First-principles data

With PET-OMat-S (machine-learned potential), we obtain for Ge2Ga2Te5 (space group P-3m1) (remark: doubtful: it includes the strain energy of another functional's geometry) an E_form of -0.1 eV/atom.
With GGA-PBEsol, we obtain for CaPbHf₂O₆ (calcium lead hafnium oxide) (space group P4/mmm) an E_form of -3.0 eV/atom.
With GGA-PBE, we obtain for NbSn₃Se₈ (niobium tin selenide) (space group P-6m2) (remark: doubtful: it includes the strain energy of another functional's geometry) an E_form of -0.2 eV/atom.
Calculations on antifluorite Rb₂S (space group Fm-3m) with LDA yield an E_form of -1.1 eV/atom. As measured, it has a formation enthalpy of -362 kJ/mol (298 K, thermochemical tables).